{"formula": "Rh3 Sn1", "sg": "#221", "xc": "r2SCAN", "heat of formation [eV per atom]": -0.24}
{"formula": "Ag1 K1 S1", "sg": "#129", "xc": "HSE06", "calculated direct band gap [eV]": 1.71}
{"formula": "B2 Co1 Cr3", "sg": "#42", "xc": "r2SCAN", "maximum local magnetic moment [μB]": 0.75, "μ0M [T]": 0.00, "magnitude of the spin polarisation of the Fermi-level density of states [%]": 0.0, "energy gain of the FM state over the most stable alternative spin configuration [meV per magnetic atom]": -2}
{"formula": "RbTaWO6", "sg": "Ima2", "case": "temperature: 1200", "xc": "PET-MAD", "linear thermal expansivity α averaged over 300–1200 K in MD with a foundation potential [10⁻⁶/K]": 4.5}
{"formula": "Hf2 Os3 Sb2", "sg": "#160", "xc": "rev-vdW-DF2", "calculated E_gap [eV]": 0.00}
{"formula": "Cs2 I6 Po1", "sg": "#225", "xc": "HSE06", "calculated direct band gap [eV]": 2.48}
{"formula": "Sc2Ru", "sg": "I4/mmm", "xc": "PBE", "V/N [Å3/atom]": 20.0}
{"formula": "Ac1 O4 Pa1", "sg": "#141", "case": "no spin", "xc": "r2SCAN", "heat of formation [eV per atom]": -3.90}
{"formula": "Co2 Hf1 Si1", "sg": "#194", "xc": "r2SCAN+rVV10", "magnetization M [Bohr magnetons per atom]": 0.00}
{"formula": "Ge1 I3 Li1", "sg": "#156", "xc": "r2SCAN+D4", "mass density [g cm⁻³]": 4.38, "energy relative to competing phases [meV/atom]": 47}
{"formula": "Cr1 F4 Na2", "sg": "#123", "xc": "r2SCAN+U", "V/N [Å3/atom]": 13.7, "experiment": "Cr1 F4 Na2 (P21/c): volume = 12.92 Å³/atom (diffraction)"}
{"formula": "Bi1 Rh1 Te3", "sg": "#62", "xc": "PBE", "heat of formation [eV per atom]": -0.28}
{"formula": "Ba3AgCoFeO8", "sg": "P3m1", "xc": "r2SCAN+U", "V/N [Å3/atom]": 15.6}
{"formula": "Al1 As2 Cu1 Na2", "sg": "#72", "xc": "HSE06", "calculated direct band gap [eV]": 1.45}
{"formula": "Au1 Gd3 In1 Ir1", "sg": "#156", "xc": "r2SCAN", "heat of formation [eV per atom]": -0.70}
{"formula": "Li4TiO4", "sg": "Cmcm", "xc": "r2SCAN", "mass density [g cm⁻³]": 2.61, "energy relative to competing phases [meV/atom]": -5, "cohesive energy [eV per atom]": 5.07}